First-principles data

cubic Ru3V (#221) / HSE06 / calculated Eg 0.0 eV
hexagonal Kr (#194) / HSEsol / calculated Eg 8.6 eV; vs expt.: Kr (solid, Fm-3m): band gap = 11.7 eV (from Wannier series limit, n=2 and 3 lines, optical exciton series)
rhombohedral Hf2MgN (#166), initial symmetry R-3m / PBEsol / calculated Eg 0.0 eV
orthorhombic AuBaSn (#62) / HSE06 / calculated Eg 0.0 eV
tetragonal CuNbRu2 (#123) / PBEsol / calculated Eg 0.0 eV
orthorhombic Cr3N4Nb4W (#38), uniaxial strain ∥ [100]: -0.5% / HSE06 / calculated Eg 0.0 eV
monoclinic AgCNO (#11) / rVV10 / calculated Eg 2.8 eV
tetragonal AgF2LiSn2Te2 (#115) / PBEsol / calculated Eg 0.4 eV
orthorhombic C3TaTi3 (#63) / HSE06 / calculated Eg 0.0 eV
vacancy-ordered double perovskite Cl6Cs2Pt, uniaxial strain ∥ [110]: -0.8% / HSE06 / calculated Eg 3.4 eV; vs expt.: unstrained Cl6Cs2Pt (Fm-3m): optical gap = 2.16 eV (powder)
cubic CPb2 (#225) / HSE06 / calculated Eg 0.0 eV
B20 CrSi / OFR2 / calculated Eg 0.0 eV; vs expt.: band gap = 0 eV (metallic, no gap)
trigonal Mg2S5Se3Zn6 (#156) / r2SCANh / calculated Eg 2.8 eV
tetragonal Cd4MgS4Te (#119) / WC / calculated Eg 0.5 eV
orthorhombic Ag3KS2Se2Zr (#35), (001) biaxial strain, ε = +2% / GLLB-SC / calculated Eg 2.4 eV
hexagonal OV (#189) / r2SCAN / calculated Eg 0.0 eV